Simulation summary

r²SCAN run on Pd4LaAs2 [Cmmm, #65] finished: V/N = 18.4 Å3/atom
r²SCAN run on Y12Ru6Bi [Im-3] finished: V/N = 25.5 Å3/atom
r²SCAN run on Zn2IrMg8 [Imm2, #44] finished: V/N = 19.3 Å3/atom
r²SCAN run on InHf6Sb2 [P-62m, #189] finished: V/N = 22.0 Å3/atom
r²SCAN+rVV10 run on C12H8Cl3NO2S [P-1] finished: V/N = 12.1 Å3/atom
r²SCAN run on KV3O12Se2 [P63, #173] finished: V/N = 14.0 Å3/atom; vs expt.: volume = 13.91 Å³/atom (298 K, diffraction)
r²SCAN+rVV10 run on Rb3NaPa2Te6 [C2/m] finished: V/N = 38.5 Å3/atom
r²SCAN+rVV10 run on CaSc4Sb5 [Immm] finished: V/N = 26.3 Å3/atom
r²SCAN run on B6O [Cmcm] finished: V/N = 7.3 Å3/atom; vs expt.: B6O (R-3m): volume = 7.37 Å³/atom (diffraction)
r²SCAN+rVV10 run on Sc4PCl6 [Pbam, #55] finished: V/N = 24.5 Å3/atom
r²SCAN run on Fe5Mo2SiB2 [P4/mbm, #127] finished: V/N = 10.3 Å3/atom
r²SCAN+rVV10 run on aluminum selenide (Al2Se3) [Imm2, #44] finished: V/N = 24.8 Å3/atom; vs expt.: Al2Se3 (Cc): volume = 24.63 Å³/atom (diffraction)
r²SCAN run on GaCu3Ge [Pmmn, #59] finished: V/N = 13.8 Å3/atom
r²SCAN run on AlMn2Ti3 [P4/mmm, #123] finished: V/N = 14.1 Å3/atom
r²SCAN+rVV10 run on Bi5InMg6 [P-1, #2] finished: V/N = 27.1 Å3/atom
r²SCAN run on CoTmC2 [Amm2, #38] finished: V/N = 11.4 Å3/atom